| Formula | Symmetry | System | Theory | Remark | Result | observed |
|---|---|---|---|---|---|---|
| ZrNbMoN3 (zirconium niobium molybdenum nitride) | P6322 | - | PBEsol+SOC | - | calculated band-gap energy 0.00 eV | - |
| carbon | Fd-3m | -1.2% strain applied along the [111] axis | DFT-PBEsol | - | wavenumber of the lowest-lying optical phonon at the Brillouin zone centre (negative if imaginary) 1313 cm^-1; mean κ_lat (T = 300 K) 2457 W/(m·K); κ_L (⊥ c, 300 K) 2425 W/(m·K); c-axis lattice thermal conductivity at 300 K 2522 W/(m·K); lattice thermal conductivity (κ_xx + κ_yy + κ_zz)/3 at 300 K with one isotope per element 3366 W/(m·K) | unstrained C (Fd-3m): thermal conductivity = 2200 W/(m K) (300 K); unstrained C (diamond, Fd-3m): thermal conductivity = 2000 W/(m K) |
| ScGaAlN3 | Imm2 | - | DFT (LDA) | - | formation energy from the elements -1.40 eV per atom | - |
| BaMgAsBr | P4/nmm | +1% biaxial strain parallel to (110) | DFT-PBEsol | - | volume 28.7 Å³ per atom | - |
| AlB2As3 | Cm | - | DFT-r2SCAN | - | calculated band-gap energy 0.61 eV | - |
| intermetallic RhAuAg4 | Pmmm | - | DFT-HSE06 | - | formation energy from the elements 0.08 eV per atom | - |
| BaAgGe3 (barium silver germanide) | Fmm2 | - | r2SCAN+SOC | - | average DOS within approximately ±0.4 eV of the Fermi level 0.268 states/eV per atom | - |
| intermetallic CoNi4 | Immm | - | HISS | doubtful: the cell isn't fully relaxed | net magnetization 1.18 μB/atom | - |
| intermetallic MgCd5Zn4Sn2 | I4/mmm | - | r2SCAN+rVV10 | - | formation energy from the elements 0.09 eV per atom | - |
| BaSr3Mg2P4 | Cm | - | DFT-r2SCAN | - | volume 27.9 Å³ per atom | - |
| LaLuCu2O2Se2 | P4mm | - | r2SCAN+D4 | - | total (electronic + ionic) dielectric constant 19.9 | - |
| Hf2TiS6 (hafnium titanium sulfide) | P-3m1 | +2% biaxial strain parallel to (0001) | HSE06+D3 | - | calculated band-gap energy 1.36 eV | - |